Cs3Rb2CuBiSb (#160) (at 6 gigapascals) was studied in HSE06, where its volume equals 34 Å3/atom. Within SOGGA, RuNiPtAl (#216) is found to have a volume of 13 Å3/atom. Within SevenNet-l3i5 (machine-learned potential), Nb2SbO7F (#65) ((001) biaxial strain, ε = +3%) is found to have a volume of 13 Å3/atom. Within r2SCAN, Pt3Te2 (#155) ((11-20) biaxial strain, ε = +0.75%) is found to have a volume of 21 Å3/atom. Within r2SCAN, Mg2BeS2Te (#36) is found to have a volume of 23 Å3/atom. Pb3HgTe4 (P4/mmm) was studied in PBEsol, where its volume equals 32 Å3/atom. SiSn (P63mc) (+2% biaxial strain in the (0001) plane) was studied in WC, where its volume equals 28 Å3/atom. Within r2SCAN, Co3RuAg6Cu6 (#6) (under uniaxial strain of +1% in the [100] direction) is found to have a volume of 14 Å3/atom. Hf5Bi4 (I4/m) (+1.6% biaxial strain in the (001) plane) was studied in r2SCAN, where its volume equals 27 Å3/atom. Within PBEsol, AlVNb2O8 (#8) (magnetic moments reversed on every other (010) plane) is found to have a volume of 12 Å3/atom. Measurements on IF5 (C2/c) find a volume of 15.91 Å³/atom (diffraction). Within LDA, IF5 (#36) is found to have a volume of 14 Å3/atom. Within EAM (force field), Pt7Pb (#225) ((110) biaxial strain, ε = +1%) is found to have a volume of 17 Å3/atom. Within PET-OMAD-S (machine-learned potential), TiTa2Mo4 (#12) is found to have a volume of 16 Å3/atom. Within r2SCAN, BaLa2Ir (#166) is found to have a volume of 41 Å3/atom. Within PBEsol, SrNbB4 (#191) is found to have a volume of 11 Å3/atom. ordered Mg0.25Cd0.25Zn0.5S (#119) was studied in MACE-MPA-0 (machine-learned potential), where its volume equals 18 Å3/atom.